{"compound": "Sc6TaNbO2", "space_group": "Fm-3m", "method": "DFT (LDA)", "ΔEf [eV/atom]": -1.26}
{"compound": "Ca2MgO3", "space_group": "Immm", "method": "rev-vdW-DF2", "average volume per atom [Å^3/atom]": 12.4}
{"compound": "CdAu2Al", "space_group": "P4/mmm", "method": "r2SCAN+SOC", "ΔEf [eV/atom]": -0.28}
{"compound": "Ag2SnSTe2", "space_group": "P3m1", "method": "DFT-PBEsol", "average DOS within approximately ±0.2 eV of the Fermi level [states/eV per atom]": 0.605, "Hill-averaged shear modulus GH [GPa]": 20.17, "Young's modulus (Voigt–Reuss–Hill average) [GPa]": 55.25, "c11 [GPa]": 94.80, "c12 [GPa]": 56.49, "c13 [GPa]": 60.97}
{"compound": "Nb5Mo3", "space_group": "Cmmm", "system": "lattice parameters set to V5Mo3 values", "method": "DFT-PBEsol", "average DOS within approximately ±0.2 eV of the Fermi level [states/eV per atom]": 0.587}
{"compound": "CsTaN2", "space_group": "I-42d", "method": "DFT-r2SCAN", "average volume per atom [Å^3/atom]": 21.4}
{"compound": "GaAl3N3As", "space_group": "P3m1", "system": "-2.4% biaxial strain in the (0001) plane", "method": "PET-OMAD-S (machine-learned potential)", "remark": "without LO-TO splitting", "maximum zone-center phonon frequency (no LO-TO splitting) [cm-1]": 698}
{"compound": "KTlCl4", "space_group": "I4_1/a", "method": "DFT-r2SCAN", "a-axis length [Å]": 6.967, "c-axis lattice parameter [Å]": 15.21, "mass per unit volume [g/cm3]": 3.466, "mean nearest-neighbor separation [Å]": 2.586, "mean nearest-neighbour (NN) distance of thallium for a coordination number of 4 [Å]": 2.464, "lab value": "a = 6.892, c = 15.327 Å (diffraction)"}
{"compound": "MgHgTe2", "space_group": "Pmn2_1", "system": "at 1 GPa", "method": "DFT-HSE06", "remark": "without LO-TO splitting", "maximum zone-center phonon frequency (no LO-TO splitting) [cm-1]": 272}
{"compound": "TaTiMoRh", "space_group": "P4mm", "method": "vdW-DF3-opt2", "average DOS within approximately ±0.2 eV of the Fermi level [states/eV per atom]": 0.543, "mean Fermi velocity ⟨vF⟩ [10⁵ m/s]": 3.028}
{"compound": "TiSi2-type RuAl2", "method": "DFT-HSE06", "calculated lowest direct bandgap [eV]": 1.738}
{"compound": "La2AgCuSi2", "space_group": "P-6m2", "method": "DFT-HSE06", "average DOS within approximately ±0.2 eV of the Fermi level [states/eV per atom]": 0.202, "Hill-averaged shear modulus GH [GPa]": 50.79, "Young's modulus (Voigt–Reuss–Hill average) [GPa]": 126.1, "c11 [GPa]": 166.9, "c12 [GPa]": 51.95, "c13 [GPa]": 48.68}
{"compound": "SnSi2Ge3", "space_group": "Cm", "system": "under biaxial strain of +1% in the (001) plane", "method": "GFN1-xTB (tight binding)", "strain energy [meV/atom]": 1.778, "mean in-plane normal stress in the tension-positive convention [GPa]": 1.153}
{"compound": "B1 CdO", "system": "-2.25% biaxial strain in (110), no Poisson relaxation", "method": "PET-OMAD-S (machine-learned potential)", "lowest optical phonon frequency at Γ (imaginary shown as negative) [cm-1]": 284.2}
{"compound": "Sr2MgSe3", "space_group": "P-3m1", "method": "DFT-PBEsol", "remark": "without LO-TO splitting", "maximum zone-center phonon frequency (no LO-TO splitting) [cm-1]": 257}
{"compound": "Nb5Ag", "space_group": "P4/mmm", "method": "TM", "calculated band gap [eV]": 0.00}
{"compound": "InAg4Sn", "space_group": "C2/m", "method": "GAM", "remark": "doubtful: it relaxed to a cell whose proportions differ from the given one's by over 8%", "average DOS within approximately ±0.2 eV of the Fermi level [states/eV per atom]": 0.283}
{"compound": "Mn", "space_group": "R-3m", "system": "at 10 GPa", "method": "DFT-PBEsol", "average volume per atom [Å^3/atom]": 10.0, "lab value": "Mn (I-43m) at ambient pressure: volume = 12.21 Å³/atom (298 K, diffraction)"}
{"compound": "Rb2Pb2S3", "space_group": "C2/m", "method": "HISS", "calculated band gap [eV]": 2.07}
{"compound": "tetragonal SrC2", "system": "under biaxial strain of -3% in the (001) plane", "method": "MACE-MPA-0+D3(BJ) (machine-learned potential)", "strain energy [meV/atom]": 18.85, "mean in-plane normal stress in the tension-positive convention [GPa]": -5.900}
{"compound": "Hf3ScTi4As4", "space_group": "I4mm", "method": "DFT-PBEsol", "lowest optical phonon frequency at Γ (imaginary shown as negative) [cm-1]": 99.20}
{"compound": "In2AlGaP3As", "space_group": "Cm", "system": "+1% biaxial strain in (010), no Poisson relaxation", "method": "DFT-r2SCAN", "remark": "without LO-TO splitting", "maximum zone-center phonon frequency (no LO-TO splitting) [cm-1]": 389}
{"compound": "Ge3Si5", "space_group": "I-42m", "method": "r2SCAN+rVV10", "ΔEf [eV/atom]": 0.02}
{"compound": "tetragonal scheelite LuNbO4", "system": "+1% biaxial strain in (001), no Poisson relaxation", "method": "r2SCAN+D3(BJ)-ATM", "ε∞ (isotropic average)": 4.548, "static refractive index n(0) averaged over directions": 2.133, "birefringence n∥ − n⊥ relative to the optic axis": -0.085}
{"compound": "SrAl2As2", "space_group": "P6_3/mmc", "method": "DFT-r2SCAN", "a-axis length [Å]": 4.036, "c-axis lattice parameter [Å]": 17.57, "mass per unit volume [g/cm3]": 3.905, "mean nearest-neighbor separation [Å]": 2.658}
{"compound": "Ca2Zn2SiAs", "space_group": "P-6m2", "method": "DFT-r2SCAN", "average DOS within approximately ±0.2 eV of the Fermi level [states/eV per atom]": 0.480, "Hill-averaged shear modulus GH [GPa]": 35.35, "Young's modulus (Voigt–Reuss–Hill average) [GPa]": 87.80, "c11 [GPa]": 138.5, "c12 [GPa]": 45.63, "c13 [GPa]": 27.04}
{"compound": "In2BiSbSe4Te2", "space_group": "Cm", "method": "HSE06+D3(BJ)", "calculated band gap [eV]": 0.37}
{"compound": "Ti4CrC4", "space_group": "I4/m", "method": "DFT-HSE06", "ΔEf [eV/atom]": -0.82}
{"compound": "ZnHg3Se2STe", "space_group": "Pm", "method": "PET-OMat-S (machine-learned potential)", "polycrystalline transverse sound velocity [km s⁻¹]": 1.427, "Debye temperature from elastic constants [K]": 154.9}
{"compound": "ZrHf2S2Se4", "space_group": "C2/m", "method": "BEEF-vdW", "remark": "doubtful", "electron effective mass m* [m₀]": 0.51}
{"compound": "Bi2Ge2O7", "space_group": "C2/m", "system": "at 12 GPa", "method": "DFT-HSE06", "calculated band gap [eV]": 3.42}
{"compound": "Sc2WMo", "space_group": "P4mm", "method": "r2SCAN-L", "average DOS within approximately ±0.2 eV of the Fermi level [states/eV per atom]": 0.772, "mean Fermi velocity ⟨vF⟩ [10⁵ m/s]": 3.242}